Computed values

## cubic Hf<sub>2</sub>SiN<sub>4</sub> (Fd-3m), on the lattice of Ge2SiN4
HSEsol results
calculated VBM–CBM gap: 0.0 eV

## GdH3O3 (P63/m), +1% biaxial strain in the (0001) plane, other dimensions held
MACE-MPA-0 (machine-learned potential) results
ΔE vs. the undeformed cell: 0.681 meV atom⁻¹
average in-plane stress (σ<sub>xx</sub> + σ<sub>yy</sub>)/2 (tensile > 0): 1.195 GPa

## Li2VSe2 (P-4m2), spins ferromagnetic
DFT (PBEsol) results
magnetic moment: 0.6 μ_B/atom

## Sn2ZrTiO6 (Pmm2)
HSE06 hybrid DFT results
remark: doubtful: the step to a band edge, which was taken from another method's bands, may not hold here
calculated VBM–CBM gap: 2.8 eV

## tetragonal CdTeMoO<sub>6</sub> (P-42<sub>1</sub>m), -1.5% biaxial strain in the (001) plane
GLLB-SC results
electron effective mass m*: 1.69 mₑ

## W2Mo2SSe7 (Pm), +1.5% biaxial strain in the (001) plane
PET-OMat-S+D3(BJ) (machine-learned potential) results
V/N: 20 A^3/atom

## ferroelectric orthorhombic zirconium dioxide, +3% uniaxial strain along [010]
DFT (PBE) results
distance from Zr to its farthest first-shell neighbor: 2.311 angstrom
⟨ε<sub>⊥</sub>⟩: -0.806 %

## triclinic SnGeSi<sub>2</sub>O<sub>8</sub> (P1)
r2SCAN meta-GGA results
calculated direct band gap: 3.798 eV

## trigonal Sn<sub>2</sub>Pt<sub>3</sub>Se<sub>10</sub> (P-3m1)
PBE+D3(BJ) results
mean density of states in a window of roughly ±0.4 eV centred on E<sub>F</sub>: 0.198 states/eV per atom

## hexagonal HfZrN<sub>2</sub> (P-6m2), -2.4% biaxial strain in the (0001) plane
DFT (PBEsol) results
mean density of states in a window of roughly ±0.2 eV centred on E<sub>F</sub>: 0.278 states/eV per atom
ΔE vs. the undeformed cell: 26.69 meV atom⁻¹
average in-plane stress (σ<sub>xx</sub> + σ<sub>yy</sub>)/2 (tensile > 0): -15.40 GPa

## Al3As2Sb (P3m1), +1.5% shear strain between [11-20] and [1-100]
DFT (PBE) results
electron effective mass m*: 0.09 mₑ

## cubic Ni<sub>20</sub>B<sub>6</sub>Sn<sub>3</sub> (Fm-3m)
DFT (PBE) results
formation enthalpy: -0.3 eV/atom

## trigonal GeSiO<sub>4</sub> (P321), -1.6% biaxial strain in the (0001) plane
rigid-ion Morse (force field) results
ΔE vs. the undeformed cell: 4.039 meV atom⁻¹
average in-plane stress (σ<sub>xx</sub> + σ<sub>yy</sub>)/2 (tensile > 0): -2.187 GPa

## orthorhombic In<sub>4</sub>PSb<sub>3</sub> (Pmm2)
MACE-MPA-0 (machine-learned potential) results
remark: without LO-TO splitting
highest Γ-point phonon frequency: 284 cm-1

## tetragonal LaRu<sub>2</sub>P<sub>2</sub> (I4/mmm), +1.2% biaxial strain in the (110) plane
r2SCAN meta-GGA results
lattice constant a: 4.041 angstrom
c-axis lattice parameter: 11.08 angstrom
density ρ: 7.396 g cm⁻³
mean nearest-neighbour (NN) spacing: 2.511 angstrom
shortest bond length from Ru to its first coordination sphere: 2.323 angstrom
distance from Ru to its farthest first-shell neighbor: 2.323 angstrom
experiment: unstrained LaRu2P2 (ThCr2Si2-type tetragonal, I4/mmm): a = 4.025, c = 10.662 Å (powder X-ray diffraction)

## trigonal cesium antimony chloride (P321), at 6 GPa
HSE06@PBE results
calculated VBM–CBM gap: 2.4 eV
experiment: Cs3Sb2Cl9 (P321) at ambient pressure: band gap 2.96 eV (powder, diffuse reflectance)

## orthorhombic NbTi<sub>3</sub>Si<sub>8</sub> (Pmm2), +2% uniaxial strain along [100]
DFT (PBEsol) results
lattice constant a: 3.590 angstrom
unit cell dimension b: 3.549 angstrom
c-axis lattice parameter: 13.38 angstrom
density ρ: 4.493 g cm⁻³
mean nearest-neighbour (NN) spacing: 2.506 angstrom
shortest bond length from Si to its first coordination sphere: 2.398 angstrom

## hexagonal germania
DFT (PBE) results
remark: doubtful: it includes the strain energy of another functional's geometry
relative energy vs. the P41212 polymorph: -0.06 meV atom⁻¹

## Li2ZrWO6 (P4/m)
DFT (PBEsol) results
K<sub>0</sub>: 143 GPa

## trigonal CuGe<sub>2</sub>SnO<sub>5</sub> (P3m1)
SevenNet-0 (machine-learned potential) results
remark: doubtful: it includes the strain energy of another functional's geometry
formation enthalpy: -1.0 eV/atom

## tetragonal bismuth antimonate (P-4m2), at 15 GPa
DFT (PBEsol) results
mean density of states in a window of roughly ±0.2 eV centred on E<sub>F</sub>: 0.154 states/eV per atom

## cubic TiNbCu<sub>4</sub> (F-43m)
MACE-MPA-0 (machine-learned potential) results
lowest Γ-point phonon frequency excluding acoustic modes (imaginary reported as negative): 83.60 cm-1

## Ge<sub>2</sub>SeTe, nanosheet, +1% biaxial strain in its plane
r2SCAN+rVV10 results
electron effective mass m*: 0.14 mₑ

## WZ indium phosphide
DFT-LDA results
lowest Γ-point phonon frequency excluding acoustic modes (imaginary reported as negative): 50.89 cm-1

## trigonal Zn<sub>5</sub>HgS<sub>3</sub>Te<sub>3</sub> (P3m1), on the lattice of Cd5HgS3Te3
DFT (PBEsol) results
calculated VBM–CBM gap: 0.0 eV

## Hf3TaS3Se5, sheet
revPBE results
mean density of states in a window of roughly ±0.2 eV centred on E<sub>F</sub>: 0.280 states/eV per atom

## monoclinic In<sub>2</sub>Al<sub>2</sub>PAs<sub>3</sub> (Cm), -0.8% uniaxial strain along [010]
HSE06@PBE results
calculated direct band gap: 1.560 eV

## tetragonal K<sub>2</sub>TaNbO<sub>6</sub> (P4mm), +2% biaxial strain in the (001) plane
r2SCAN meta-GGA results
calculated VBM–CBM gap: 1.9 eV
experiment: unstrained KTa0.5Nb0.5O3 (alloy): band gap 3.6 eV

## monoclinic GeSi<sub>2</sub>N<sub>4</sub> (Pm), +0.8% uniaxial strain along [001]
SevenNet-0+D3(BJ) (machine-learned potential) results
ΔE vs. the undeformed cell: 0.550 meV atom⁻¹
σ (uniaxial, tension positive): 1.993 GPa

## orthorhombic Sc<sub>2</sub>InAl<sub>2</sub>N<sub>5</sub> (Imm2), Imm2 order with 37% unlike pairs
PW91 results
calculated VBM–CBM gap: 1.4 eV

## orthorhombic cesium lead bromide (Amm2), +2.4% uniaxial strain along [010]
DFT (PBEsol) results
V/N: 40 A^3/atom
experiment: unstrained CsPbBr3 (Pnma): volume 39.83 Å³/atom (diffraction)

## tetragonal silica (I4<sub>1</sub>/amd)
r2SCAN meta-GGA results
calculated direct band gap: 7.957 eV
experiment: SiO2 (P42/mnm): optical gap 8.75 eV (single crystal, 290 K, optical absorption threshold)